First-principles data

At the HSE06 hybrid DFT level, Ba2ZrMnO6 [Fm-3m, cubic] (remark: not the ground state) shows a crystal density of 6.591 g/cm^3, a mean nearest-neighbour distance of 2.127 Å, a unit-cell parameter a of 8.046 Å and a mean distance d_avg of the 12 nearest atoms from the Ba site of 2.846 Å.
At the r2SCAN meta-GGA level, Mg4HgSTe4 [R3m, rhombohedral] shows a mean atomic volume of 31.8 Å^3/atom.
At the DFT (PBEsol) level, Cs2CaO2 [P-3m1, trigonal] shows a n_∞ (orientational average) of 2.226.
At the PET-OMat-S (machine-learned potential) level, TiNbGaC [P-6m2, hexagonal] shows an elastic modulus C44 of 114.0 GPa, a Poisson's ratio (Voigt–Reuss–Hill average) of 0.230, a longitudinal sound velocity v_l (polycrystalline) of 6.622 km s⁻¹, a polycrystalline transverse sound velocity of 3.922 km s⁻¹ and a Debye temperature Θ_D from the average sound velocity of 533.4 K.
According to DFT-LDA, BaAgZnIn [R3m] has a DOS within ~0.2 eV of E_F of 0.736 states/eV per atom and an average band velocity magnitude at E_F of 3.998 10⁵ m/s.
At the PET-OMat-S (machine-learned potential) level, SiC [C2/m, monoclinic] (remark: without LO-TO splitting) shows a highest optical phonon frequency at Γ of 929 cm-1. In experiments on SiC (3-layer polytype, F-43m), the highest zone-centre phonon is 795 cm⁻¹ (Raman).
At the DFT (PBEsol) level, K3AuC4N4 [R3c, rhombohedral] (remark: doubtful) shows an electron effective mass of 8.65 m0.
According to PET-OMat-S (machine-learned potential), LuNiCuZn [R3m, rhombohedral] (remark: without LO-TO splitting) has a highest optical phonon frequency at Γ of 236 cm-1.
According to MACE-MPA-0 (machine-learned potential), TaWAl [Fmm2] has a ΔE_f of -0.10 eV/atom.
According to r2SCAN+D3(BJ), Nb4C3 [I4/mmm, tetragonal] has a DOS within ~0.2 eV of E_F of 0.385 states/eV per atom.
According to r2SCAN-L, MgAl2Se4 [P-42m, tetragonal] has an electron effective mass of 0.24 m0.
According to DFT-LDA, CaHgF4 [P4/mmm, tetragonal] (remark: doubtful) has a hole effective mass m_h* harmonically averaged over directions of 5.397 m0.
According to r2SCANh, ZnCN2 [I-42d, tetragonal] (pressurized to 2 GPa) has a mean atomic volume of 12.6 Å^3/atom. Experiment gives ZnCN2 (I-42d) at ambient pressure a volume of 13.16 Å³/atom (293 K, diffraction).
According to optB86b-vdW, ordered AlW0.5Mo0.5 [Fm-3m, cubic] has a DOS within ~0.2 eV of E_F of 1.224 states/eV per atom and an average band velocity magnitude at E_F of 4.398 10⁵ m/s.
According to DFT-LDA, Ba2Cu2ZnO2Se2 [I4/mmm, tetragonal] (remark: doubtful: the gap is so narrow that the bands may be crossed or inverted) has a calculated band gap of 0.10 eV. When it is measured, the band gap is 2.22 eV (powder, diffuse reflectance).
According to LDA+SOC, RbBe2BO3F2 [R32, rhombohedral] has a mean atomic volume of 11.7 Å^3/atom. In experiments on it, the volume is 12.53 Å³/atom (293 K, diffraction).
According to N12-SX, Hf2TiSe3Te3 [P3m1, trigonal] (pressurized to 1.5 GPa) has a calculated band gap of 0.00 eV.
At the r2SCAN meta-GGA level, TaSiC2 [P63mc] shows a ΔE_f of -0.01 eV/atom.
At the PET-OMat-S (machine-learned potential) level, In2AlGaN2Sb2 [Pm, monoclinic] shows a lowest zone-center optical phonon frequency (negative if imaginary) of 36.70 cm-1.
At the r2SCAN meta-GGA level, CsPbI3 [Cmcm, orthorhombic] shows a ΔE_f of -1.34 eV/atom. Experimentally, CsPbI3 (Pnma) has a formation enthalpy of -538.9 kJ/mol (solution calorimetry in DMSO).
At the DFT (PBEsol) level, B5N3PAs [Imm2] (remark: without LO-TO splitting) shows a highest optical phonon frequency at Γ of 1012 cm-1.
At the r2SCAN+rVV10 level, alpha-MoTe2 (+1% strain applied along the [11-20] axis) (remark: doubtful: the differences between the cells may be largely numerical noise or rounding) shows a c-axis κ_lat at 300 K of 2.308 W/m·K. Measurements on unstrained MoTe2 (P63/mmc) find a thermal conductivity of 2.5 W/(m K) (single crystal, along c, 300 K, TDTR).
According to r2SCAN meta-GGA, In4LaY [F-43m, cubic] has a DOS within ~0.2 eV of E_F of 0.498 states/eV per atom.
According to DFT (PBEsol), MgZrZn2 [P4/mmm, tetragonal] has a ΔE_f of -0.20 eV/atom.